## B6P2AsSb3 (P3m1)
SevenNet-l3i5 (machine-learned potential) results
atomic volume: 15.2 Å^3/atom

## NaCu3SSe (#156)
HSE03 results
atomic volume: 23.2 Å^3/atom

## Na2HgSiTe4 (#121)
HSE06 hybrid DFT results
atomic volume: 35.6 Å^3/atom

## SnGe (#164), +1.6% biaxial strain in the (0001) plane
DFT (PBEsol) results
atomic volume: 29.4 Å^3/atom

## IrNiSi4 (#123)
OFR2 results
atomic volume: 14.1 Å^3/atom

## Mg2CdZnO4 (#166), at 5 GPa
PET-OMat-S (machine-learned potential) results
atomic volume: 10.4 Å^3/atom

## Ag2CdGeTe3Se (#8)
DFT (PBEsol) results
atomic volume: 29.7 Å^3/atom

## elpasolite K2LiAlH6
r2SCAN meta-GGA results
atomic volume: 11.8 Å^3/atom

## Ru4Ni2Al5Ga (I4/mmm)
r2SCAN meta-GGA results
atomic volume: 12.9 Å^3/atom

## BaYB2O6 (#148)
DFT (PBEsol) results
atomic volume: 14.1 Å^3/atom

## cubic boron arsenide (#216)
GFN1-xTB (tight binding) results
atomic volume: 13.1 Å^3/atom
experiment: volume = 13.63 Å³/atom (diffraction)

## TaIr5 (#65), +0.75% biaxial strain in the (001) plane
DFT (PBEsol) results
atomic volume: 14.6 Å^3/atom

## CsCd2GaSe4 (I-42m)
DFT-LDA results
remark: doubtful: a reported test of magnetic order or of stability may not show what is said of it
atomic volume: 27.9 Å^3/atom

## Rb2BaSn2Te4 (#12)
MS1 results
atomic volume: 41.3 Å^3/atom

## tetragonal yttrium niobate
r2SCAN meta-GGA results
atomic volume: 12.4 Å^3/atom
experiment: YNbO4 (C2/c): volume = 12.36 Å³/atom (diffraction)

## wurtzite gallium phosphide (#186)
GFN1-xTB (tight binding) results
atomic volume: 22.5 Å^3/atom
experiment: GaP (F-43m): volume = 20.24 Å³/atom (diffraction)

## ZrHf3C4 (#65)
DFT (PBEsol) results
atomic volume: 12.3 Å^3/atom

## Cs2SrZnBr6 (#225)
MACE-MPA-0 (machine-learned potential) results
atomic volume: 37.0 Å^3/atom

## wurtzite zinc oxide (#186)
HSE06 hybrid DFT results
atomic volume: 11.9 Å^3/atom
experiment: volume = 11.80 Å³/atom (diffraction)

## NaCuF2 (#194)
vdW-DF results
atomic volume: 13.0 Å^3/atom

## MgBe5S2Te4 (P3m1)
r²SCAN+SOC results
atomic volume: 21.4 Å^3/atom

## manganese (Mn) (#166)
MEAM (force field) results
atomic volume: 12.5 Å^3/atom
experiment: Mn (I-43m): volume = 12.20 Å³/atom (diffraction)

## TiZrSe4 (P-3m1)
r²SCAN+D3(BJ) results
atomic volume: 23.7 Å^3/atom
experiment: TiZrSe4 (P2/m): volume = 23.13 Å³/atom (diffraction)

## Mg2CoZnCu2 (#12)
r²SCAN+rVV10 results
atomic volume: 13.9 Å^3/atom

## ScAgS2 (#113)
r²SCAN+rVV10 results
atomic volume: 19.1 Å^3/atom

## gallium monoxide (GaO) (#71)
MACE-MPA-0 (machine-learned potential) results
atomic volume: 13.5 Å^3/atom

## Zr4AgGa (#97)
SG4 results
atomic volume: 20.2 Å^3/atom

## BSiPN4 (R3)
TM results
atomic volume: 11.8 Å^3/atom

## Hf2Ru (#164)
MACE-MPA-0 (machine-learned potential) results
atomic volume: 18.5 Å^3/atom

## Nb2MoPt (#71)
r2SCAN meta-GGA results
atomic volume: 16.7 Å^3/atom

## In2Si2O7 (C2/m), +2% uniaxial strain along [001]
r2SCAN meta-GGA results
atomic volume: 12.1 Å^3/atom
experiment: unstrained In2Si2O7 (C2/m): volume = 11.89 Å³/atom (300 K, diffraction)

## CoPd3 (#139)
optB86b-vdW results
atomic volume: 14.0 Å^3/atom